{"formula": "Ni12Y2P7", "sg": "#174", "xc": "anisotropic Eliashberg theory in r2SCAN", "anisotropic Eliashberg Tc (r2SCAN) [K]": 0.2}
{"formula": "SrGaGe", "sg": "P63/mmc", "xc": "anisotropic Eliashberg theory in r2SCAN", "anisotropic Eliashberg Tc (r2SCAN) [K]": 3.7}
{"formula": "Ti4CN3", "sg": "#166", "xc": "anisotropic Eliashberg theory in r2SCAN", "anisotropic Eliashberg Tc (r2SCAN) [K]": 6.4}
{"formula": "PrPtSn", "sg": "P-62m", "xc": "anisotropic Eliashberg theory in r2SCAN", "anisotropic Eliashberg Tc (r2SCAN) [K]": 0.0}
{"formula": "CaAgIn4", "sg": "Cmcm", "xc": "anisotropic Eliashberg theory in r2SCAN", "anisotropic Eliashberg Tc (r2SCAN) [K]": 0.5}
{"formula": "niobium tin carbide MAX phase", "lab value": "superconducting temperature = 7.8 K", "xc": "anisotropic Eliashberg theory in r2SCAN", "anisotropic Eliashberg Tc (r2SCAN) [K]": 1.4}
{"formula": "TaZrN", "sg": "#129", "xc": "anisotropic Eliashberg theory in r2SCAN", "anisotropic Eliashberg Tc (r2SCAN) [K]": 4.7}
{"formula": "In9Ag2Rb", "sg": "#141", "xc": "anisotropic Eliashberg theory in r2SCAN", "anisotropic Eliashberg Tc (r2SCAN) [K]": 4.3}
{"formula": "TiP-type hafnium monophosphide", "sg": "#194", "xc": "anisotropic Eliashberg theory in r2SCAN", "anisotropic Eliashberg Tc (r2SCAN) [K]": 0.0}
{"formula": "gamma-CuTi", "xc": "anisotropic Eliashberg theory in r2SCAN", "anisotropic Eliashberg Tc (r2SCAN) [K]": 0.0}
{"formula": "TaNbB3", "sg": "Cmcm", "xc": "anisotropic Eliashberg theory in r2SCAN", "anisotropic Eliashberg Tc (r2SCAN) [K]": 1.4}
{"formula": "niobium hemicarbide", "sg": "#164", "xc": "anisotropic Eliashberg theory in r2SCAN", "anisotropic Eliashberg Tc (r2SCAN) [K]": 0.0}
{"formula": "Pt7Mg", "sg": "#225", "xc": "anisotropic Eliashberg theory in r2SCAN", "anisotropic Eliashberg Tc (r2SCAN) [K]": 0.7}
{"formula": "Pd3CaSi2", "sg": "#12", "xc": "anisotropic Eliashberg theory in r2SCAN", "anisotropic Eliashberg Tc (r2SCAN) [K]": 0.0}
{"formula": "ThGeS", "sg": "I4/mmm", "xc": "anisotropic Eliashberg theory in r2SCAN", "anisotropic Eliashberg Tc (r2SCAN) [K]": 5.6}
{"formula": "γ''-Ni3Nb", "sg": "#139", "xc": "anisotropic Eliashberg theory in r2SCAN", "anisotropic Eliashberg Tc (r2SCAN) [K]": 0.0}
{"formula": "Ti8N2H", "sg": "#12", "xc": "anisotropic Eliashberg theory in r2SCAN", "anisotropic Eliashberg Tc (r2SCAN) [K]": 1.5}
{"formula": "Heusler Ni2HfAl", "sg": "Fm-3m", "lab value": "superconducting temperature = 0.74 K", "xc": "anisotropic Eliashberg theory in r2SCAN", "anisotropic Eliashberg Tc (r2SCAN) [K]": 2.9}
{"formula": "Zn4AuY", "sg": "#187", "xc": "anisotropic Eliashberg theory in r2SCAN", "anisotropic Eliashberg Tc (r2SCAN) [K]": 2.2}
{"formula": "La2Pt4Al3", "sg": "Cmce", "xc": "anisotropic Eliashberg theory in r2SCAN", "anisotropic Eliashberg Tc (r2SCAN) [K]": 2.1}
{"formula": "Sc5SbTe4", "sg": "#87", "xc": "anisotropic Eliashberg theory in r2SCAN", "anisotropic Eliashberg Tc (r2SCAN) [K]": 1.9}
{"formula": "Zr2Hf2N3", "sg": "#12", "xc": "anisotropic Eliashberg theory in r2SCAN", "anisotropic Eliashberg Tc (r2SCAN) [K]": 2.1}
{"formula": "Cu4Tm3Ge4", "sg": "#71", "xc": "anisotropic Eliashberg theory in r2SCAN", "anisotropic Eliashberg Tc (r2SCAN) [K]": 0.0}
{"formula": "Er3Ca2Te6", "sg": "#12", "xc": "anisotropic Eliashberg theory in r2SCAN", "anisotropic Eliashberg Tc (r2SCAN) [K]": 0.0}
{"formula": "η-Hf3N2", "sg": "R-3m", "xc": "anisotropic Eliashberg theory in r2SCAN", "anisotropic Eliashberg Tc (r2SCAN) [K]": 0.0}
{"formula": "Th5Rh2", "sg": "C2/c", "xc": "anisotropic Eliashberg theory in r2SCAN", "anisotropic Eliashberg Tc (r2SCAN) [K]": 4.2}
{"formula": "A15 V3As", "sg": "#223", "lab value": "superconducting temperature = 0.2 K (A15, highest reported, composition may deviate from 3:1)", "xc": "anisotropic Eliashberg theory in r2SCAN", "anisotropic Eliashberg Tc (r2SCAN) [K]": 0.8}
{"formula": "Sc6As5S", "sg": "#12", "xc": "anisotropic Eliashberg theory in r2SCAN", "anisotropic Eliashberg Tc (r2SCAN) [K]": 0.0}
{"formula": "AgCaAs2", "sg": "#62", "xc": "anisotropic Eliashberg theory in r2SCAN", "anisotropic Eliashberg Tc (r2SCAN) [K]": 2.0}
{"formula": "PtBa2", "sg": "#166", "xc": "anisotropic Eliashberg theory in r2SCAN", "anisotropic Eliashberg Tc (r2SCAN) [K]": 0.0}
{"formula": "Ti3C2N", "sg": "#164", "xc": "anisotropic Eliashberg theory in r2SCAN", "anisotropic Eliashberg Tc (r2SCAN) [K]": 0.0}
{"formula": "Hf2TiN2", "sg": "R-3m", "xc": "anisotropic Eliashberg theory in r2SCAN", "anisotropic Eliashberg Tc (r2SCAN) [K]": 0.0}